* HgCdS₂ (P6₃mc, #186), +1.5% shear strain between [0001] and [11-20]: DFT (PBEsol) mean distance to the nearest neighbour 2.534 Å, shortest distance from S to its first shell of neighbours 2.528 Å, longest distance from S to its first shell of neighbours 2.549 Å
* In₂GaSb₃ (Imm2, #44): MACE-MPA-0 (machine-learned potential) volume 33.9 Å³ per atom
* Li2MnFeO4 (P2), +1.5% uniaxial strain along [010]: PET-OMat-S (machine-learned potential) energy relative to the unstrained cell 0.828 meV/atom, uniaxial stress, positive in tension 1.867 GPa
* WMoCSi (P3m1, #156): DFT (PBEsol) (remark: without LO-TO splitting) highest zone-center phonon 616 cm⁻¹
* In₄GaN₂As₃ (R3m, #160): PET-OMat-S (machine-learned potential) volume 22.9 Å³ per atom
* SiO2 (Imma), +1.6% biaxial strain in the (100) plane: Tersoff (force field) lowest optical phonon at the zone centre (negative if imaginary) -177.5 cm⁻¹
* Li₂InCd (Fm3̄m, #225), at 2 GPa: DFT (PBEsol) density of states within about 0.2 eV of the Fermi level 0.267 states/eV per atom, shear modulus (Hill average) 27.11 GPa, Young's modulus (Hill average) 68.03 GPa, elastic constant C11 60.85 GPa, elastic constant C12 38.92 GPa, elastic constant C44 48.88 GPa
* GeHf₂C₂Sn (Imm2, #44): DFT (PBEsol) volume 18.8 Å³ per atom
* TiCuInAl (P4mm): DFT (LDA) density of states within about 0.2 eV of the Fermi level 0.579 states/eV per atom, mean Fermi velocity 3.201 10⁵ m/s
* Cs₂SnCdI₆ (P4/m, #83), +0.75% biaxial strain in the (100) plane: DFT (PBE) volume 46.5 Å³ per atom
* La2FeCoSi2 (P-4m2), -1.5% biaxial strain in the (100) plane: DFT (PBE) volume 19.6 Å³ per atom
* Ni₃Fe (R3̄m, #166): DFT (PBEsol) density of states within about 0.2 eV of the Fermi level 1.209 states/eV per atom, mean Fermi velocity 2.689 10⁵ m/s, spin polarisation near the Fermi level -65.02 %, largest spin moment on one atom 2.434 μB; vs lab value: Ni3Fe (Pm-3m): ordered moment 3 μB (for Fe, ordered alloy, approximate value, neutron scattering)
* TiRh₂CuAl₈ (Cmmm, #65): DFT (PBE) volume 17.8 Å³ per atom
* ferroelectric LN: DFT (PBEsol) mean electronic relative permittivity 5.483; vs lab value: electronic permittivity 4.5 (single crystal, at 1060 nm, square of refractive index at 1.06 um)
* K2NiF4-type Sr₂MoO₄, +1.2% uniaxial strain along [110]: DFT (PBEsol) mean transverse strain -0.397 %
* Hf₃TiO₈ (Immm, #71), +2.25% biaxial strain in the (001) plane, other dimensions held: DFT (PBEsol) mean distance to the nearest neighbour 2.045 Å, shortest distance from Ti to its first shell of neighbours 1.987 Å, longest distance from Ti to its first shell of neighbours 2.077 Å
* InGaN₂ (P3m1, #156), +0.5% biaxial strain in the (10-10) plane: DFT (PBE) volume 14.0 Å³ per atom
* Sn7ZnO8 (Cm): HSE06@PBE theoretical band gap 1.18 eV
* tetragonal Ruddlesden-Popper Sr3Hf2O7 (I4/mmm): DFT (PBEsol) volume 14.5 Å³ per atom
* SnTiMoTe₆ (Cm, #8): LAK (remark: doubtful) density of states within about 0.2 eV of the Fermi level 0.432 states/eV per atom
* Ni3ISn2N (R3m): SevenNet-l3i5 (machine-learned potential) (remark: doubtful: it relaxed to a cell whose proportions differ from the given one's by over 8%) formation energy 0.04 eV per atom
* Pt₂ZrTiS₈, freestanding sheet: DFT (PBE) electron affinity 5.38 eV
* Al4Se3S (P3m1): PBEsol+D3 electron effective mass 0.46 electron masses
* cubic barium fluoride: DFT (PBEsol) static dielectric constant 8.2; vs lab value: static permittivity 7.33 (fluorite, single crystal, at 1 MHz)
* NbMo₃Se₈ (Pmm2, #25), -0.75% biaxial strain in the (001) plane: r2SCAN+D3(BJ) volume 20.5 Å³ per atom
* La₃GaN₄ (Pm3̄m, #221): MACE-MPA-0 (machine-learned potential) shear modulus (Hill average) 49.00 GPa, Young's modulus (Hill average) 128.8 GPa, elastic constant C11 165.7 GPa, elastic constant C12 90.54 GPa, elastic constant C44 58.52 GPa
* RuCo3NiSi10 (Cm), +2% uniaxial strain along [010]: DFT (r2SCAN) lattice constant a 12.59 Å, lattice constant b 3.842 Å, lattice constant c 9.324 Å, density 5.207 g/cm³, mean distance to the nearest neighbour 2.308 Å, shortest distance from Ru to its first shell of neighbours 2.410 Å
* CsAgF₂ (P4/mmm, #123): DFT (PBEsol) lowest optical phonon at the zone centre (negative if imaginary) -171.0 cm⁻¹
* Al3B5N8 (Pm): vdW-DF-cx theoretical band gap 1.30 eV
* NbPtSe2Te2 (P2/m): PW91 density of states within about 0.2 eV of the Fermi level 0.703 states/eV per atom
* ZrSiO4 (I41/amd), +1.5% biaxial strain in the (100) plane: rigid-ion Morse (force field) volume 11.2 Å³ per atom; vs lab value: unstrained ZrSiO4 (I41/amd): volume 10.90 Å³/atom (diffraction)
* Cu₃TaTe₃Se (R3m, #160), -2.4% biaxial strain in the (10-10) plane: DFT (r2SCAN) theoretical band gap 1.08 eV